DFT results

BeCd₄Se₂Te₃ [Cm, #8], (0 1 0) face, 6.5 Å thick film by GGA-PBEsol -> computed bandgap energy 1.6 eV
AgF₂ [P2₁/c, #14], 2D form, 2-layer by LDA -> computed bandgap energy 0.0 eV [expt.: bulk AgF2 (alpha-AgF2, Pbca): band gap 2.2 eV (ceramic, spectroscopic ellipsometry)]
LaLuS3 [P21/m], (100) surface, 13.7 Å film by GGA-PBE -> computed bandgap energy 2.2 eV
HfPt2S6 [P-31m] by rVV10 -> computed bandgap energy 1.0 eV
Cs₃Rb₂Ca₂As₃ [Imm2, #44] by AM05 -> computed bandgap energy 0.3 eV
Sr₂ZrTiO₆ [Fm3̄m, #225] by GW (G₀W₀@PBE) -> computed bandgap energy 4.1 eV
Cs₃P₂Br₉ [P3̄m1, #164] by HSE06@PBE -> computed bandgap energy 2.4 eV
GaAl4As5 [I-4], (100) surface, 13.5 Å film by HSE -> computed bandgap energy 1.1 eV
WPBr [R3m, #160], 2D form, 3-layer by LDA -> computed bandgap energy 0.0 eV
In3GaP2As2 [Fmm2] by GGA-PBE (remark: doubtful: the gap is so narrow that the bands may be crossed or inverted) -> computed bandgap energy 0.0 eV
BaNiS2 [P4/nmm], (100) surface, 8.7 Å film by GGA-PBE -> computed bandgap energy 0.0 eV
ordered Zr₀.₅Ti₀.₅Si [P2₁/m, #11], (0 1 0) face, 5.5 Å thick film by revPBE -> computed bandgap energy 0.0 eV